First-principles data

According to rVV10, YHBr2 in P63/mmc has a me* of 0.95 mₑ.
According to mBEEF, TaCo2Al in Fm-3m ([110] axis strained uniaxially by -2.25%) has a net magnetic moment μ of 0.50 μB per atom. In experiments on unstrained TaCo2Al (L2_1, Fm-3m), the saturation moment per atom is 0.375 μB.
According to r²SCAN+SOC, MoAlB MAB phase in Cmcm has a mean atomic volume of 11.6 Å³/atom. When MoAlB (Cmcm) is measured, the volume is 11.61 Å³/atom (diffraction).
At the LDA level, Cu4SnPbS6 in Cm shows a near-Fermi-level density of states (DOS, window half-width ≈ 0.4 eV) of 0.396 states/eV per atom.
At the WC level, chalcopyrite CuInS2 in I-42d (-1% biaxial strain in the (100) plane) shows a mean atomic volume of 20.7 Å³/atom. When unstrained CuInS2 (I-42d) is measured, the volume is 21.04 Å³/atom (diffraction).
At the MN15 level, FeAlF5 in Immm shows a max. atomic spin moment ms of 3.762 μB.
According to GFN1-xTB (tight binding), CGe2Si5 in P3m1 (+2.25% [11-20]/[1-100] shear strain) has a softest optical mode frequency at q = 0 (negative if unstable) of 56.83 cm⁻¹.
According to SevenNet-0 (machine-learned potential), Cu2MnSiSe4 in I-42m (+1.6% equibiaxial strain in (001)) has a softest optical mode frequency at q = 0 (negative if unstable) of 49.50 cm⁻¹.
According to rev-vdW-DF2, kotulskite (palladium monotelluride) in P63/mmc (+1% equibiaxial strain in (0001)) has a softest optical mode frequency at q = 0 (negative if unstable) of 77.67 cm⁻¹.
According to r²SCAN, Li2AgSbS4 in I-42m has a softest optical mode frequency at q = 0 (negative if unstable) of 53.00 cm⁻¹, an average high-frequency dielectric constant of 5.345 and a static refractive index n(0) averaged over directions of 2.312.
At the PBEsol level, InSnI3 in C2/m shows a me* of 0.31 mₑ.
At the PBEsol level, TlSe-type KInS2 in I4/mcm shows a calculated VBM–CBM gap of 2.15 eV.
According to PBEsol, CsKHgTe in F-43m has a softest optical mode frequency at q = 0 (negative if unstable) of 32.81 cm⁻¹, an average high-frequency dielectric constant of 6.699, a static refractive index n(0) averaged over directions of 2.588 and a ne − no of 0.000.
At the PBEsol level, CsRbCa2Bi2 in P4mm shows a mean atomic volume of 42.8 Å³/atom.
At the r²SCAN level, BaSr3Cl4F4 in I4mm shows a me* of 0.53 mₑ.
According to HSE06, SrCaZnAs2 in Cmc21 (+1.6% equibiaxial strain in (100)) has a calculated lowest direct band-gap energy E_dir of 1.318 eV, a strain energy Es of 3.470 meV per atom and an avg. in-plane stress (+ = tension) of 1.346 GPa.
At the r²SCAN level, Zn2PtAg in Pmmm shows a mean atomic volume of 14.9 Å³/atom.
According to PET-OMat-S (machine-learned potential), LaRuIrB2 in I-4m2 has a mean atomic volume of 15.9 Å³/atom.
At the TPSS level, YPt2Al3 in P6/mmm shows a formation enthalpy of -0.99 eV per atom.
At the r²SCAN level, Al3PAs2 in P63mc ([1-100] axis strained uniaxially by -2%) shows a unit-cell edge length a of 3.904 angstrom, a lattice parameter c of 19.58 angstrom, a ρ_calc of 3.320 g cm⁻³, a ⟨dNN⟩ of 2.400 angstrom, a minimum distance from As to its nearest neighbors of 2.420 angstrom and a longest center-to-vertex distance in the As coordination polyhedron of 2.462 angstrom.
According to r²SCAN, half-Heusler TiIrSb in F-43m has a unit-cell edge length a of 6.139 angstrom, a ρ_calc of 10.39 g cm⁻³ and a ⟨dNN⟩ of 2.658 angstrom.
According to PBEsol, CdBe3S3Se in Pmm2 ([100] axis strained uniaxially by +1.5%) has a strain energy Es of 1.287 meV per atom and an applied uniaxial stress (σ > 0 for tension) of 1.690 GPa.
According to r²SCAN, Pb3SnS3Se in R3m has a formation enthalpy of -0.61 eV per atom.
At the rev-vdW-DF2 level, LiSeAsS in Pm shows a reciprocal of the direction-averaged inverse hole effective mass of 0.328 mₑ, a GH of 21.30 GPa, a Young's modulus (Voigt–Reuss–Hill average) of 52.81 GPa, an isotropic Poisson ratio (VRH) of 0.240 and a polycrystalline P-wave velocity of 4.021 km s⁻¹.